DFT results

According to PBEsol+DMFT, Mg2ZrNi4Ge [P4/mmm] has a maximum long-time d-shell magnetic moment in the paramagnetic phase of 0.070 μB, a largest unscreened (instantaneous) d-shell local moment of 0.965 μB and a quasiparticle mass renormalisation of 1.203.
At the DFT-PBEsol level, BaSrTl2I6 [R3] (+4.5% uniaxial strain along [0001], other dimensions held) shows a m_e* of 0.94 m0.
According to DFT-HSE06, Ag4ZrTe4 [I-42m] (remark: doubtful: it includes the strain energy of another functional's geometry) has an E_f of -0.48 eV per atom.
According to DFT-PBEsol, Sn3Si2C3 [Fmm2] has a computed E_gap of 0.00 eV.
According to PET-MAD-S 1.6+D3(BJ) (machine-learned potential), Ga2IBr [C2/m] has a K_0 of 16 GPa.
According to HISS, Fe7Ni2 [P-31m] has a computed E_gap of 0.00 eV.
According to TM, Ag2AuSb4 [C2/m] ((001) in-plane biaxial strain of +0.5%) has an electronic density of states near the Fermi level (within about 0.2 eV) of 0.511 states/eV per atom.
At the PET-OMAD-S (machine-learned potential) level, In4Al3P4Sb3 [R3m] shows a K_0 of 58 GPa.
According to PET-OMat-S (machine-learned potential), Zr4Ni4Si3Ge [Pm] has a K_0 of 157 GPa.
According to vdW-DF2, HfSn2S2Se4 [P3m1] has a computed E_gap of 0.37 eV.
According to DFT-r2SCAN, Pb3GeSi10 [R3m] has an E_f of 0.26 eV per atom.
According to DFT-r2SCAN, Sr2Nb2O7 [Cmc21] (-1.6% uniaxial strain along [001]) has an average volume per atom of 13.8 Å³ per atom. When unstrained Sr2Nb2O7 (Cmc21) is measured, the volume is 13.58 Å³/atom (diffraction).